{"formula": "Mg5CdTeS2Se3", "sg": "Pmm2, orthorhombic", "xc": "HSE06 hybrid DFT", "formation energy [eV/atom]": -1.2}
{"formula": "La3SnO", "sg": "Pm-3m, cubic", "case": "+1.6% biaxial strain in the (001) plane, other dimensions held", "xc": "AM05", "density of states within about 0.2 eV of the Fermi level [states/eV per atom]": 1.002, "energy relative to the unstrained cell [meV/atom]": 6.634, "mean in-plane stress, positive in tension [GPa]": 2.678}
{"formula": "RhPSe", "sg": "P213, cubic", "xc": "evGW@r²SCAN", "computed band gap [eV]": 1.7}
{"formula": "Cu3VS3Se", "sg": "R3m, rhombohedral", "xc": "HSE06 hybrid DFT", "computed band gap [eV]": 1.9}
{"formula": "CdZn6Se7", "sg": "R3m, rhombohedral", "xc": "HSE06 hybrid DFT", "computed band gap [eV]": 2.0}
{"formula": "Ba4Ca2HfO8", "sg": "I4/mmm, tetragonal", "xc": "DFT-LDA", "remark": "doubtful: the cell and its end members may not have kept one structure", "energy of mixing from Ba6HfO8 and Ca6HfO8 in the Fm-3m structure [meV/atom]": 126.3}
{"formula": "Al7NAs6", "sg": "R3, rhombohedral", "xc": "PET-OMat-S (machine-learned potential)", "elastic constant C44 [GPa]": 38.52, "Poisson's ratio (Hill average)": 0.261, "Vickers hardness (empirical estimate) [GPa]": 6.562, "longitudinal speed of sound in a polycrystal [km/s]": 6.037, "transverse speed of sound in a polycrystal [km/s]": 3.432, "elastic Debye temperature [K]": 411.9}
{"formula": "K2Na2OSe", "sg": "P4mm, tetragonal", "case": "+1.6% biaxial strain in the (100) plane, other dimensions held", "xc": "r2SCAN meta-GGA", "mean distance to the nearest neighbour [Å]": 2.732, "shortest distance from Na to its first shell of neighbours [Å]": 2.496, "longest distance from Na to its first shell of neighbours [Å]": 2.530}
{"formula": "NbWTi2C4", "sg": "R3m", "xc": "HSE06 hybrid DFT", "volume [Å³/atom]": 10}
{"formula": "Cu3Au-type Pt3Cd", "case": "+1.6% biaxial strain in the (001) plane, other dimensions held", "xc": "PET-MAD-S 1.6 (machine-learned potential)", "remark": "without LO-TO splitting", "highest zone-center phonon [cm-1]": 171}
{"formula": "cubic dimagnesium germanide", "experiment": "shear modulus = 46.9 GPa (single crystal, isotropic average of measured single-crystal elastic constants), C11 = 118 GPa (single crystal, 298 K, adiabatic), C12 = 23 GPa (sound velocities), C44 = 46.5 GPa (sound velocities)", "xc": "PET-OMAD-S (machine-learned potential)", "shear modulus (Hill average) [GPa]": 35.31, "Young's modulus (Hill average) [GPa]": 85.25, "elastic constant C11 [GPa]": 95.55, "elastic constant C12 [GPa]": 25.05, "elastic constant C44 [GPa]": 35.34, "Poisson's ratio (Hill average)": 0.207}
{"formula": "CuInSe2", "sg": "P-4m2", "experiment": "CuInSe2 (I-42d): thermal conductivity = 0.086 W/(cm K) (273 K), thermal conductivity = 3.7 W/(m K) (298 K)", "xc": "PET-OMAD-S+D3(BJ) (machine-learned potential)", "mean lattice thermal conductivity at 300 K [W/(m K)]": 5.801, "lattice thermal conductivity across the c axis at 300 K [W/(m K)]": 6.199, "lattice thermal conductivity along the c axis at 300 K [W/(m K)]": 5.006, "mean lattice thermal conductivity at 300 K with a single isotope of each element [W/(m K)]": 5.863}
{"formula": "MgZrGa2", "sg": "P4/mmm, tetragonal", "xc": "DFT (PBEsol)", "formation energy [eV/atom]": -0.5}
{"formula": "2H-YCuO2", "sg": "P63/mmc", "experiment": "a = 3.522, c = 11.42 Å (powder)", "xc": "r2SCAN meta-GGA", "lattice constant a [Å]": 3.531, "lattice constant c [Å]": 11.37, "density [g/cm³]": 4.991, "mean distance to the nearest neighbour [Å]": 1.933, "shortest distance from O to its first shell of neighbours [Å]": 1.816, "longest distance from O to its first shell of neighbours [Å]": 1.816}
{"formula": "Li3N (trilithium nitride)", "sg": "Pm-3m, cubic", "xc": "DFT (PBEsol)", "lowest optical phonon at the zone centre (negative if imaginary) [cm⁻¹]": 251.1, "mean lattice thermal conductivity at 300 K [W/(m K)]": 17.43, "mean lattice thermal conductivity at 300 K with a single isotope of each element [W/(m K)]": 18.14}
{"formula": "ScWN3", "sg": "Pm", "case": "on the lattice of YWN3", "xc": "rev-vdW-DF2", "computed band gap [eV]": 0.6}
{"formula": "CdZnSi2As4", "sg": "I-4, tetragonal", "case": "+1% biaxial strain in the (100) plane", "xc": "WC", "computed band gap [eV]": 0.7}
{"formula": "SrCaCu2Si2", "sg": "P4mm, tetragonal", "case": "on the lattice of SrCaIr2Si2", "xc": "DFT (PBEsol)", "mean distance to the nearest neighbour [Å]": 2.628, "mean distance from the Cu site to its 4 nearest neighbours [Å]": 2.412}
{"formula": "VPd2Au", "sg": "P4/mmm, tetragonal", "case": "-1.5% uniaxial strain along [100]", "xc": "DFT (PBEsol)", "remark": "doubtful", "energy relative to the unstrained cell [meV/atom]": 2.746}
{"formula": "Ga", "sg": "R-3m", "xc": "PET-OMat-S (machine-learned potential)", "lowest optical phonon at the zone centre (negative if imaginary) [cm⁻¹]": 56.67}
{"formula": "MgCd4Te5", "sg": "R3m, rhombohedral", "xc": "PET-MAD-S 1.6 (machine-learned potential)", "elastic constant C44 [GPa]": 8.68, "Poisson's ratio (Hill average)": 0.378, "longitudinal speed of sound in a polycrystal [km/s]": 3.070, "transverse speed of sound in a polycrystal [km/s]": 1.359, "elastic Debye temperature [K]": 139.7}
{"formula": "SrLi2", "sg": "P6/mmm, hexagonal", "xc": "DFT-LDA", "remark": "without LO-TO splitting", "highest zone-center phonon [cm-1]": 299}
{"formula": "Pb4Te4SeS", "sg": "P2/m, monoclinic", "xc": "r²SCAN+rVV10", "mean distance from the Pb site to its 6 nearest neighbours [Å]": 3.081}
{"formula": "NaYSSe", "sg": "R3m, rhombohedral", "xc": "DFT (PBEsol)", "formation energy [eV/atom]": -1.8}